Simulation summary

Q: What does DFT-PBEsol give for MnSn$_{2}$TaO$_{8}$ (Cmm2, orthorhombic)?
A: The net spin moment is 0.3 Bohr magnetons per atom.

Q: What does hybrid DFT (HSE06) give for LaGa2Sb (P4/mmm) (remark: doubtful: it includes the strain energy of another functional's geometry)?
A: The formation energy is -0.6 eV per atom.

Task: estimate the hybrid DFT (HSE06) result for AgC$_{5}$N$_{6}$H$_{3}$ (P2$_{1}$/c, monoclinic) (+1.2% uniaxial strain parallel to [001]).
Answer: calculated energy band gap 2.8 eV

Task: estimate the hybrid DFT (HSE06) result for PtB (Cmcm, orthorhombic).
Answer: density of states N(E) averaged over approximately E$_{F}$ ± 0.2 eV 0.268 states/eV per atom and mean carrier speed at the Fermi energy 7.346 10⁵ m/s

Task: estimate the WC result for CaSnZn$_{2}$O$_{4}$ (Pmm2, orthorhombic).
Answer: m$_{e}$* 0.57 mₑ

Task: estimate the DFT-PBEsol result for Mg5Ru4In (P4/mmm).
Answer: V/N 16 Å^3/atom

Task: estimate the DFT (r2SCAN) result for Mn$_{3}$Fe$_{7}$Co$_{2}$Pd$_{2}$ (P4mm, tetragonal).
Answer: density of states N(E) averaged over approximately E$_{F}$ ± 0.4 eV 0.759 states/eV per atom and spin polarisation near the Fermi level -14.27 %

Q: What does DFT-PBEsol give for Au$_{4}$Ga$_{4}$TeSe$_{7}$ (Pm, monoclinic)?
A: The formation energy is -0.3 eV per atom.

Task: estimate the DFT-PBEsol result for CsKP3 (Fmmm) (remark: without LO-TO splitting).
Answer: highest-frequency Γ mode without LO–TO splitting 510 cm^-1

Task: estimate the DFT-PBEsol result for K4HF3 (Pm-3m).
Answer: lowest Γ-point phonon frequency excluding acoustic modes (imaginary reported as negative) 86.19 cm^-1, ε$_{∞}$ (isotropic average) 2.210, direction-averaged n(0) 1.486 and birefringence (n$_{e}$ − n$_{o}$) 0.000

Task: estimate the GFN1-xTB (tight binding) result for ZrNb$_{2}$WS$_{8}$ (P3m1, trigonal) (remark: doubtful: it relaxed to a cell whose proportions differ from the given one's by over 8%).
Answer: V/N 18 Å^3/atom

Q: What does HSEsol give for BiSH (P3m1) (on the lattice of BiSF)?
A: The calculated energy band gap is 1.0 eV.

Q: What does PET-OMat-S (machine-learned potential) give for Ga$_{3}$TiSn$_{2}$N$_{2}$ (P3m1, trigonal)?
A: The V/N is 21 Å^3/atom.

Q: What does SevenNet-l3i5 (machine-learned potential) give for MgIn3 (Pm-3m)?
A: The c$_{11}$ is 34.99 GPa, the c$_{12}$ is 30.34 GPa and the c$_{44}$ is -0.03 GPa.

Q: What does rigid-ion Morse (force field) give for tetragonal CaTiO3 (I4/mcm) (+2.4% uniaxial strain along [100], other dimensions held)?
A: The E$_{strained}$ − E$_{unstrained}$ is 5.867 meV atom⁻¹ and the uniaxial stress σ (positive in tension) is 6.783 GPa.

Q: What does SevenNet-0+D3(BJ) (machine-learned potential) give for Ca$_{5}$N$_{2}$SeS (Cm, monoclinic)?
A: The lowest Γ-point phonon frequency excluding acoustic modes (imaginary reported as negative) is 83.48 cm^-1.

Task: estimate the hybrid DFT (HSE06) result for CsSnBr3 (P4/mbm) (+3% biaxial strain in the (001) plane, other dimensions held).
Answer: calculated lowest direct band-gap energy E$_{dir}$ 1.362 eV, E$_{strained}$ − E$_{unstrained}$ 9.230 meV atom⁻¹ and mean in-plane normal stress in the tension-positive convention 1.154 GPa

Task: estimate the SevenNet-l3i5 (machine-learned potential) result for IrNiAg$_{3}$Ru$_{2}$ (Cm, monoclinic).
Answer: polycrystalline shear modulus in the Voigt-Reuss-Hill approximation 34.18 GPa, aggregate Young's modulus Y (VRH) 95.83 GPa, ν$_{H}$ 0.402, isotropic aggregate V$_{P}$ 4.159 km/s, isotropic aggregate V$_{S}$ 1.683 km/s and Debye temperature (elastic) 228.7 K

Task: estimate the MACE-MPA-0 (machine-learned potential) result for Mg2SiO4 (I4/mmm).
Answer: c$_{11}$ 298.7 GPa, c$_{12}$ 117.7 GPa, c$_{13}$ 137.5 GPa, c$_{33}$ 314.0 GPa and c$_{44}$ -144.2 GPa

Task: estimate the CAM-B3LYP result for BaYSe2Cl (P4/mmm).
Answer: V/N 32 Å^3/atom

Q: What does N12 give for Ca$_{2}$Co$_{2}$Cu (Immm, orthorhombic) (FM configuration)?
A: The density of states N(E) averaged over approximately E$_{F}$ ± 0.4 eV is 1.022 states/eV per atom, the spin polarisation near the Fermi level is -36.30 % and the largest local spin magnetic moment μ$_{spin}$ is 0.896 Bohr magnetons.

Q: What does rSCAN give for Ba2AsBr (R-3m)?
A: The formation energy is -1.9 eV per atom.

Q: What does EAM (force field) give for NiAl2 (C2/m) (+1.5% biaxial strain in the (100) plane, other dimensions held)?
A: The E$_{strained}$ − E$_{unstrained}$ is 5.296 meV atom⁻¹ and the mean in-plane normal stress in the tension-positive convention is 4.040 GPa.

Q: What does DFT (r2SCAN) give for Co$_{4}$Pt$_{5}$Cu (P4/mmm, tetragonal) (+3% biaxial strain parallel to (001), zero out-of-plane strain)?
A: The density of states N(E) averaged over approximately E$_{F}$ ± 0.2 eV is 0.817 states/eV per atom, the spin polarisation near the Fermi level is -62.89 %, the largest local spin magnetic moment μ$_{spin}$ is 2.259 Bohr magnetons, the orbital magnetic moment of the most magnetic element is 0.111 Bohr magnetons, the E$_{strained}$ − E$_{unstrained}$ is 36.72 meV atom⁻¹ and the mean in-plane normal stress in the tension-positive convention is 13.13 GPa.

Task: estimate the DFT-PBEsol result for Ba4PbSeI2 (P2/m) (-4.5% biaxial strain in the (001) plane, other dimensions held).
Answer: E$_{strained}$ − E$_{unstrained}$ 31.38 meV atom⁻¹ and mean in-plane normal stress in the tension-positive convention -2.956 GPa

Q: What does DFT-PBEsol give for SnS (P63mc)?
A: The V/N is 30 Å^3/atom.
As measured, SnS (Pnma) has a volume of 24.19 Å³/atom (diffraction).

Task: estimate the DFT (r2SCAN) result for WRu$_{2}$Ni$_{3}$Al$_{4}$ (P4mm, tetragonal) (+1% uniaxial strain parallel to [110]) (remark: doubtful).
Answer: E$_{strained}$ − E$_{unstrained}$ 0.980 meV atom⁻¹

Task: estimate the SevenNet-0 (machine-learned potential) result for Zr$_{2}$Ag$_{2}$Mg$_{3}$Sn (Fmmm, orthorhombic) (remark: without LO-TO splitting).
Answer: highest-frequency Γ mode without LO–TO splitting 249 cm^-1

Task: estimate the PET-OMat-S (machine-learned potential) result for Ru$_{2}$CoPtNi$_{2}$ (P4mm, tetragonal).
Answer: polycrystalline shear modulus in the Voigt-Reuss-Hill approximation 111.6 GPa, aggregate Young's modulus Y (VRH) 286.3 GPa, c$_{11}$ 388.1 GPa, c$_{12}$ 105.5 GPa, c$_{13}$ 171.4 GPa and c$_{33}$ 301.9 GPa

Q: What does DFT-PBEsol give for Ta$_{2}$Re (I4/mmm, tetragonal)?
A: The c$_{13}$ is 179.6 GPa, the c$_{33}$ is 410.6 GPa, the c$_{44}$ is 134.8 GPa, the ν$_{H}$ is 0.288, the isotropic aggregate V$_{P}$ is 4.907 km/s and the isotropic aggregate V$_{S}$ is 2.677 km/s.

Q: What does DFT-PBEsol give for Zr$_{2}$Mo$_{2}$CN$_{3}$ (Imm2, orthorhombic) (+1% uniaxial strain parallel to [010])?
A: The V/N is 11 Å^3/atom.

Q: What does DFT-PBE give for BaCo$_{6}$Ni$_{3}$As$_{5}$ (P6$_{3}$/mmc, hexagonal)?
A: The largest local spin magnetic moment μ$_{spin}$ is 0.220 Bohr magnetons.